First-principles data

Within DFT-LDA, the (110) face of tetragonal Ni3Ti5 (space group P4/mmm) (t_film = 6.3 Å) is found to have a mean density of states in a window of roughly ±0.2 eV centred on EF of 1.585 states/eV per atom. The (100) face of orthorhombic NiScP (space group Pnma) (t_film = 6.3 Å) was studied in r2SCAN meta-GGA, where its work function φ equals 4.52 eV. The (110) face of L21 SnPd2Ti (t_film = 9.0 Å) was studied in HSE06 hybrid DFT (remark: doubtful: it includes the strain energy of another functional's geometry), where its γ_surf equals 1.45 J/m². The (100) face of tetragonal NiPt2Co (space group I4/mmm) (t_film = 3.8 Å) was studied in HSE06 hybrid DFT, where its theoretical bandgap energy equals 0.00 eV. Mn incorporated on the Fe sublattice in trigonal Fe3Cr3GeAs2 (space group P31m) (substituted fraction x = 1/9) was studied in GGA-PBEsol (remark: doubtful), where its mean density of states in a window of roughly ±0.4 eV centred on EF equals 0.958 states/eV per atom, its DOS spin polarization near EF equals 26.44 %, its total spin moment per cell equals 14.14 μ_B and its largest atomic spin magnetic moment equals 2.003 μ_B. The (100) face of triclinic NaPSe3 (space group P-1) (t_film = 5.9 Å) was studied in r2SCAN meta-GGA, where its theoretical smallest valence-to-conduction band gap at the same k-point equals 1.751 eV. Within HISS, monoclinic Al4Ni4CoTi (space group Cm) is found to have a mean density of states in a window of roughly ±0.2 eV centred on EF of 0.260 states/eV per atom. Within DFT-LDA, orthorhombic AgPd3La2P4 (space group C222) is found to have a mean density of states in a window of roughly ±0.4 eV centred on EF of 0.349 states/eV per atom. Within r2SCAN meta-GGA, N incorporated on the O sublattice (next to 2 Nb) in trigonal Nb2Ba3NaO9 (space group P-3m1) (substituted fraction x = 1/18) is found to have a ΔE_sub of 4.95 eV. Within PET-OMat-S (machine-learned potential), Zn incorporated on the Cu sublattice in monoclinic HgCuF5 (space group C2/m) (substituted fraction x = 1/4) is found to have a ΔE_sub of -1.76 eV. Mn substituting for As in CdAs2 (space group I4122) (1 in 16) was studied in r2SCAN meta-GGA, where its ΔE_sub equals 1.86 eV. trigonal Ag2SrTe2 (space group P-3m1) was studied in r2SCAN meta-GGA, where its heat of formation equals -0.87 eV atom⁻¹. Ti substituting for Hf in HfZr3STe7 (space group P3m1) (1 in 4) was studied in r2SCAN+D3(BJ)-ATM, where its ΔE_sub equals 0.56 eV. Sb incorporated on the Te sublattice in a sheet of Pt3TeSe5 (substituted fraction x = 1/4) was studied in r2SCAN+SOC (remark: doubtful), where its work function φ equals 5.63 eV. Within GGA-PBEsol, the (110) face of monoclinic AuBaO2 (space group C2/m) (t_film = 8.8 Å) is found to have a γ_surf of 1.10 J/m². Within optB88-vdW, the (11-20) face of trigonal VInMgCl6 (space group P312) (t_film = 6.3 Å) is found to have a magnetic moment per atom of 0.22 μ_B/atom. Within r2SCAN meta-GGA, triclinic Sb2SnTeSe4 (space group P1) (remark: doubtful: it includes the strain energy of another functional's geometry) is found to have a ΔH_mix relative to Sb2SnSe5 (P1) and Sb2SnTe5 (P1) of 8.423 meV/atom. Within HSE12, Ge incorporated on the Se sublattice in B1 MgSe (substituted fraction x = 1/27) is found to have a total spin moment per cell of 2 μ_B and a largest atomic spin magnetic moment of 0.595 μ_B. A neutral Ta vacancy in Ti2TaSn (space group P42/mmc) (32-atom cell) was studied in vdW-DF2, where its mean density of states in a window of roughly ±0.4 eV centred on EF equals 1.373 states/eV per atom. Within HSE06 hybrid DFT, a neutral vacancy on the Co sublattice (site 2 of 2) in cubic CoMg (space group Fd-3m) (24-atom host supercell, Mg-rich regime) (remark: doubtful: it includes the strain energy of another functional's geometry) is found to have an E_f of 0.28 eV. 1T-PtSe2 (space group P-3m1) was studied in DFT-LDA, where its mean density of states in a window of roughly ±0.4 eV centred on EF equals 0.266 states/eV per atom. Al incorporated on the Ge sublattice in orthorhombic Ca2GeS4 (space group Ama2) (substituted fraction x = 1/4) was studied in r2SCAN meta-GGA, where its ΔE_sub equals -0.41 eV. A neutral vacancy on the Si sublattice (next to 2 C) in monoclinic Ge3Si4C3 (space group Cm) (30-atom cell, chemical potentials of the pure elements) was studied in r2SCAN meta-GGA (remark: doubtful: two programs disagree under PBEsol), where its E_f equals 0.32 eV. Cd substituting for In in InAlP2 (space group I-42d) (1 in 8) was studied in GGA-PBEsol, where its theoretical width of the largest electronic gap close to EF equals 1.581 eV and its theoretical E_gap (HOMO-LUMO) equals 0.000 eV. When Al0.5In0.5P (alloy, F-43m) is measured, the smallest direct gap is 2.69 eV (film, 5 K).